First-principles data

crystal, space group, method, remark, highest Γ-point phonon frequency [cm⁻¹], expt.
trigonal beryllium dihydride, "P3121, No. 152", PET-OMAD-S (machine-learned potential), without LO-TO splitting, 2023, -
hexagonal RuAu, "P-6m2, No. 187", GGA-PBEsol, without LO-TO splitting, 210, -
WSi3C4, P3m1, GGA-PBEsol, without LO-TO splitting, 832, -
trigonal BaCd2P2, "P-3m1, No. 164", GGA-PBEsol, without LO-TO splitting, 258, "highest zone-centre phonon = 262 cm⁻¹ (powder, Raman)"
cubic LiRuIn2, "Fm-3m, No. 225", PET-OMAD-S (machine-learned potential), without LO-TO splitting, 342, -
CsZnCl3, Pm-3m, GGA-PBEsol, without LO-TO splitting, 198, -
In2GaSb3, I-4m2, GGA-PBEsol, without LO-TO splitting, 200, -
hexagonal MoSiC2, "P63mc, No. 186", GGA-PBEsol, without LO-TO splitting, 777, -
rhombohedral RbLuS2, "R-3m, No. 166", PET-OMAD-S (machine-learned potential), without LO-TO splitting, 267, -
tetragonal HfSiC2, "P-4m2, No. 115", vdW-DF-cx, without LO-TO splitting, 756, -
hexagonal TaMo3N4, "P-6m2, No. 187", GGA-PBEsol, without LO-TO splitting, 634, -
tetragonal MoTi2N3, "I4/mmm, No. 139", r²SCAN, without LO-TO splitting, 603, -
rock-salt lithium chloride, "Fm-3m, No. 225", GGA-PBE, without LO-TO splitting, 169, "LiCl (Fm-3m): highest zone-centre phonon = 201 cm⁻¹ (film, far-infrared transmission)"
antiperovskite K3IO, -, GGA-PBEsol, without LO-TO splitting, 215, -
cubic cesium hexaiodotellurate(IV), "Fm-3m, No. 225", MACE-MPA-0 (machine-learned potential), without LO-TO splitting, 150, -
CuAl3, I4/mmm, GGA-PBEsol, without LO-TO splitting, 343, -